DFT results

At the r2SCAN+rVV10 level, BiKO2 in Fdd2 shows a theoretical minimum direct band gap of 3.02 eV.

At the HSE06 hybrid DFT level, thallium trifluoride in Fd-3m shows a theoretical minimum direct band gap of 3.50 eV.

At the HSE06 hybrid DFT level, Li3La3Sb4 in I-43d shows a theoretical minimum direct band gap of 0.58 eV.

According to r2SCAN meta-GGA, Bi2O4Pb2Te in I4/mmm has a theoretical minimum direct band gap of 1.52 eV.

At the HSE06 hybrid DFT level, AuNaSe2 in P21/c shows a theoretical minimum direct band gap of 1.70 eV.

At the r2SCAN meta-GGA level, corundum-type chromic oxide shows a theoretical minimum direct band gap of 2.63 eV. In the lab, Cr2O3 (corundum, R-3c) shows a smallest direct gap of 3.2 eV (film, 300 K, UV-Vis-IR absorption).

At the HSE06 hybrid DFT level, Na8SSe3 in R-3m shows a theoretical minimum direct band gap of 3.04 eV.

According to HSE06 hybrid DFT, silver antimony disulfide in C2/c has a theoretical minimum direct band gap of 1.25 eV, a mass per unit volume of 5.38 g/cm3 and an energy above the convex hull of competing phases of 45 meV per atom. In the lab, AgSbS2 (miargyrite, C2/c) shows a density of 5.26 g/cm³. In the lab, AgSbS2 (miargyrite, monoclinic, Cc) shows a band gap of 1.72 eV (powder, diffuse reflectance spectroscopy).

At the HSE06 hybrid DFT level, Tl2ThCl6 in Fm-3m shows a theoretical minimum direct band gap of 5.16 eV.

According to HSE06 hybrid DFT, GaHfSe3 in P3m1 has a theoretical minimum direct band gap of 2.01 eV.

At the r2SCANh level, HfO4Sn in I41/a shows a theoretical minimum direct band gap of 4.80 eV, a mass per unit volume of 8.90 g/cm3 and an energy above the convex hull of competing phases of 89 meV per atom.

At the HSE06 hybrid DFT level, thallium antimony ditelluride in R-3m shows a theoretical minimum direct band gap of 0.34 eV.

According to r2SCAN meta-GGA, lead indium tantalate in P21/c has a theoretical minimum direct band gap of 3.26 eV.

At the HSE06 hybrid DFT level, Cl6K3N in P3 shows a theoretical minimum direct band gap of 3.83 eV.

According to HSE06 hybrid DFT, F2La3O4Rb in P-3m1 has a theoretical minimum direct band gap of 5.05 eV, a mass per unit volume of 5.57 g/cm3 and an energy above the convex hull of competing phases of 55 meV per atom.

At the r2SCAN meta-GGA level, SnH4 in C2/c shows a theoretical minimum direct band gap of 5.89 eV.

According to HSE06 hybrid DFT, cadmium(II) telluride has a theoretical minimum direct band gap of 1.51 eV. In the lab, it shows a band gap of 1.44 eV (cubic, direct).

At the r2SCAN+U level, FHLa2NiO4 in Ama2 shows a theoretical minimum direct band gap of 3.55 eV.

At the r2SCAN meta-GGA level, Ge2Ni2ScV in P-4m2 shows a theoretical minimum direct band gap of 1.18 eV.

At the r2SCAN meta-GGA level, double perovskite CrFeLa2O6 in P21/c shows a theoretical minimum direct band gap of 1.26 eV.

At the r2SCAN+U level, Cl6MnRe in P-31m shows a theoretical minimum direct band gap of 1.89 eV.

According to r2SCAN meta-GGA, Cs4Cu2O3 in Cc has a theoretical minimum direct band gap of 1.75 eV.

At the HSEsol level, magnesium polonide in F-43m shows a theoretical minimum direct band gap of 1.82 eV and a mass per unit volume of 5.36 g/cm3. In the lab, MgPo (NiAs type, P63/mmc) shows a density of 6.7 g/cm³ (calculated from lattice parameters).

At the HSE06 hybrid DFT level, Cs2AgRhI6 in Fm-3m shows a theoretical minimum direct band gap of 0.67 eV.